| Crystal | Symmetry | System | Method | Remark | Result |
|---|---|---|---|---|---|
| NbS3 | P2_1/m, No. 11 | - | r2SCAN+rVV10 | - | mean atomic volume 18.6 Å³/atom |
| TiTa11WSi3B14 | Pmmn | - | GGA-PBEsol | - | mean atomic volume 10.9 Å³/atom |
| Hg2K4PoSe | I4_1/amd, No. 141 | - | HSE06 hybrid DFT | - | computed energy gap 2.10 eV |
| Sc27Y3Gd2O48 | R-3, No. 148 | - | HSE06 hybrid DFT | - | computed energy gap 5.45 eV |
| zinc-blende MnN | - | - | OFR2 | - | density ρ 5.82 g/cm^3; DOS at the Fermi level 0.59 per eV per atom |
| AlBeY2BO7 | P2_1, No. 4 | - | an estimate of Ce³⁺'s light (PBEsol ΔSCF and a learned potential's force constants) | - | predicted Stokes shift ΔS of the Ce³⁺ activator 0.17 eV; estimated spectral width of each of the two luminescence bands of trivalent cerium at 300 K 179 meV |
| SnNa2GeP2 | Pm, No. 6 | - | r2SCAN+rVV10 | - | mean atomic volume 23.4 Å³/atom |
| W3TeS5 | Cmc2_1, No. 36 | H(i) defect | r2SCAN+rVV10, against HSE06's band edges | - | donor energy level below the bottom of the conduction band 0.26 eV; acceptor level above the VBM 1.09 eV; min(E_T − E_V, E_C − E_T) for the deepest defect level 0.26 eV; formation energy of interstitial H⁺ with the Fermi level at the valence band maximum 1.22 eV |
| MgCu2SiSe3S | Cm, No. 8 | (1 1 1) surface | r2SCAN meta-GGA | - | surface energy γ 0.51 J m⁻² |
| Rh3RuMg8Ca3 | I4/mmm, No. 139 | (1 1 4) surface | r2SCAN meta-GGA | perhaps lowered by a distortion | surface energy γ 1.02 J m⁻² |
| TbKGeSeS3 | P2_12_12_1, No. 19 | - | GGA-PBEsol | 4f moments left out | total magnetic moment per atom 0.00 μB per atom |
| Mo4Ti3Zr3Te3Se7S10 | P3, No. 143 | - | r2SCAN meta-GGA | - | total magnetic moment per atom 0.00 μB per atom |
| Ni16LiSi24Te8 | R-3m, No. 166 | - | r2SCAN meta-GGA | - | E_f -0.31 eV per atom |
| Cd4PS2Cl | I-4 | Na on Cd's site | the study of a defect (r2SCAN+rVV10, against HSE06's band edges, with one trapped carrier's self-interaction removed) | - | dopant formation energy at mid-gap 1.96 eV |
| In4Au11AgPd20Ti4 | P2, No. 3 | - | r2SCAN meta-GGA | - | G 62 GPa; E 165 GPa |
| Mg2TeSe | R3m | - | HSEsol | - | computed energy gap 2.55 eV |